## ZrVSi2O7 (C2)
DFT (PBEsol) results
highest spin magnetic moment among all atomic sites: 2.231 μB

## lutetium nickel fluoride (LuNiF6) (R-3, #148), keeping the LuRhF6 lattice
PBEsol+U results
highest spin magnetic moment among all atomic sites: 2.378 μB

## cobalt platinum oxide (CoPt3O6) (Cmmm, #65), at 4 gigapascals
HSE06 hybrid DFT results
remark: not the ground state
highest spin magnetic moment among all atomic sites: 2.736 μB

## nickel(II) orthosilicate spinel
LMBJ results
highest spin magnetic moment among all atomic sites: 1.798 μB
experiment: Ni2SiO4 (Pnma): ordered moment = 2.08 μB (for Ni, 2 K, neutron powder diffraction)

## calcium molybdenum oxide (CaMo2O4) (I41/amd, #141), uniaxially strained by +3.6% along [100], zero transverse strain
r2SCAN meta-GGA results
highest spin magnetic moment among all atomic sites: 1.712 μB
energy relative to the unstrained structure: 15.33 meV/atom
σ_uniaxial (tensile > 0): 10.94 GPa

## dichromium triselenide (Cr2Se3) (R-3c, #167)
HSE06 hybrid DFT results
highest spin magnetic moment among all atomic sites: 3.181 μB
experiment: Cr2Se3 (R-3): ordered moment = 2.6 μB (for Cr, 6.5 K, quoted from the magnetic structure study of Adachi et al.)

## SnNi4SiO8 (F-43m, #216), at 4 gigapascals
DD-r2SCANH results
highest spin magnetic moment among all atomic sites: 1.709 μB

## silver chromium nickel selenide (AgCr4NiSe8) (F-43m, #216)
HSE12 results
remark: doubtful
highest spin magnetic moment among all atomic sites: 3.156 μB

## iron cobalt palladium nitride (FeCo2PdN) (P4/mmm, #123)
HSE12s results
highest spin magnetic moment among all atomic sites: 3.319 μB

## LaBiFeAlO6 (R3)
TPSS results
remark: not the ground state
highest spin magnetic moment among all atomic sites: 0.877 μB

## indium manganese gallium fluoride (InMnGaF6) (P312, #149), (0001) biaxial strain, ε = +3%
mTASK results
highest spin magnetic moment among all atomic sites: 4.750 μB

## VF2Cl2 (P2/c, #13), at 1.5 gigapascals
LDA+U results
highest spin magnetic moment among all atomic sites: 1.010 μB